ScRh3B [Pm-3m], neutral Rh vacancy, 35-atom cell | r2SCAN | near-Fermi-level density of states (DOS, window half-width ≈ 0.4 eV): 0.479 states/eV per atom
Ti3MoC3 [Cmcm, orthorhombic], (001) face, 10.7 Å slab | r2SCAN | near-Fermi-level density of states (DOS, window half-width ≈ 0.2 eV): 0.304 states/eV per atom
Li6AsSb [P-6m2, hexagonal], (11-20) face, 9.0 Å slab | r2SCAN | conduction band minimum below the vacuum level: 2.96 eV
TeSe2, neutral Te monovacancy in a sheet, calculated in a cell of 36 atoms | PBEsol (remark: doubtful) | vacuum work function: 5.62 eV
SrCaMnSe3 [Cmcm, orthorhombic] | r2SCAN (remark: not the ground state) | lattice parameter along the a axis: 4.199 Å | b-axis lattice constant: 13.79 Å | cell length c: 11.14 Å
HfPt2Ni [P4/mmm], Au substituting for Ni, 25% Au | PBEsol | near-Fermi-level density of states (DOS, window half-width ≈ 0.4 eV): 0.507 states/eV per atom
Sc5Si2Te2 [Cmce] | r2SCAN+SOC | calculated band gap: 0.00 eV
ScAl2 [P6/mmm, hexagonal], (11-20) face, 8.9 Å slab | PBEsol | near-Fermi-level density of states (DOS, window half-width ≈ 0.2 eV): 0.612 states/eV per atom
SrCaAuAg, (110) film, about 8 Å thick | HSE06 | calculated band gap: 0.00 eV
CsRbCd2OSe2 [P-1, triclinic] | PBEsol | enthalpy of formation: -1.01 eV/atom
Al4N2PAs [P3m1] | OFR2 | near-Fermi-level density of states (DOS, window half-width ≈ 0.4 eV): 0.044 states/eV per atom
B3 aluminium antimonide, Br atom occupying a Sb lattice site, 1 of 16 replaced | r2SCAN | lattice parameter along the a axis: 6.187 Å | average distance from the impurity site to the 4 nearest atoms: 2.807 Å | ΔV/V (per-atom volumes): 0.507 %
Ni5Cu3In4 [P3m1, trigonal], Pt atom occupying a Cu lattice site (next to 5 In and 9 Ni), 1 of 9 replaced | HSEsol | near-Fermi-level density of states (DOS, window half-width ≈ 0.4 eV): 0.371 states/eV per atom
Ba2HgO2Br2 [C2/m], S substituting for Br, 1 in 8 | PBEsol | calculated largest energy gap near the Fermi level: 2.208 eV | calculated electronic gap between occupied and empty levels: 0.510 eV
Rh5Co7 [P3m1, trigonal], Ir atom occupying a Co lattice site (site 1 of 7), x_Ir = 14.3% | PBEsol+SOC | near-Fermi-level density of states (DOS, window half-width ≈ 0.4 eV): 1.250 states/eV per atom | total spin moment ms of the cell: 11.54 μ_B | maximum spin magnetic moment on a single atom: 1.818 μ_B | maximum magnitude of the site-projected orbital moment: 0.102 μ_B
Mg4AuCu [I422, tetragonal], neutral Mg antisite on the Cu site, calculated in a cell of 48 atoms | HSE06 | near-Fermi-level density of states (DOS, window half-width ≈ 0.4 eV): 0.299 states/eV per atom
Sc3AlN2 [P6_3/mmc, hexagonal], P atom occupying a N lattice site, 1 of 16 replaced | r2SCAN | substitution energy E_sub: 3.09 eV
LaHfAu2Ga2 [P-6m2], (11-20) surface, 8.9 Å film | PBEsol | specific surface energy: 1.55 J/m^2
CaLa2SnN [P4/mmm, tetragonal] | r2SCAN+rVV10+SOC | near-Fermi-level density of states (DOS, window half-width ≈ 0.4 eV): 0.446 states/eV per atom
Zr2ZnAl [Amm2, orthorhombic], (010) face, 8.4 Å slab | BEEF-vdW | vacuum work function: 3.54 eV
3R delafossite YCuO2, Ti atom occupying an Y lattice site, 1 of 7 replaced | PBEsol | substitution energy E_sub: 2.39 eV
FeRh5Ga4 [P4/mmm, tetragonal], (110) face, 6.3 Å slab | AM05 | near-Fermi-level density of states (DOS, window half-width ≈ 0.2 eV): 0.573 states/eV per atom | degree of spin polarisation around EF: -16.34 % | maximum spin magnetic moment on a single atom: 3.312 μ_B
Zr2RuGa8 [P4/mmm, tetragonal], neutral Zr monovacancy, 44-atom cell, chemical potentials of the pure elements | PBEsol | defect formation enthalpy ΔHf: 2.17 eV
B6N3P2As [P3m1, trigonal], neutral P antisite on the B site (site 5 of 6), calculated in a cell of 48 atoms | r2SCAN | near-Fermi-level density of states (DOS, window half-width ≈ 0.4 eV): 0.098 states/eV per atom
AgCu2I4 [I-4, tetragonal], neutral Ag monovacancy, 35-atom cell, chemical potentials of the pure elements | r2SCAN | defect formation enthalpy ΔHf: 0.84 eV
Mn6N [C2/m, monoclinic], neutral N monovacancy, Mn-rich limit, 28-atom supercell | PBEsol (remark: doubtful: the cells may be in different spin or electronic states, so their differences needn't come from the stated change) | defect formation enthalpy ΔHf: -0.28 eV
Ti4CoIr3As4 [P-43m, cubic] | PBEsol | average volume per atom: 16.2 Å3/atom
NiAgCu3 [R3m, rhombohedral], (11-20) face, 3.9 Å slab | r2SCAN (remark: doubtful) | near-Fermi-level density of states (DOS, window half-width ≈ 0.2 eV): 0.527 states/eV per atom | degree of spin polarisation around EF: -28.35 %
La3Ni8Au [Cm, monoclinic] | PBEsol | near-Fermi-level density of states (DOS, window half-width ≈ 0.4 eV): 0.657 states/eV per atom
BaRu2O6 [Pbam], (100) surface, 9.0 Å film | PBEsol | near-Fermi-level density of states (DOS, window half-width ≈ 0.2 eV): 0.538 states/eV per atom
bismuth selenide iodide [Pnma, orthorhombic], (010) face, 4.2 Å slab | PBEsol | conduction band minimum below the vacuum level: 4.23 eV; vs lab value: BiSeI (Pnma): electron affinity = 4.1 eV (film, UPS ionisation energy minus the measured optical gap)
L10 VRh, (101) face, 4.3 Å slab | MS-B86bl (remark: doubtful: the cells may differ in a second way, such as a distortion that only some of them made, so their differences needn't come from the stated change) | near-Fermi-level density of states (DOS, window half-width ≈ 0.2 eV): 1.688 states/eV per atom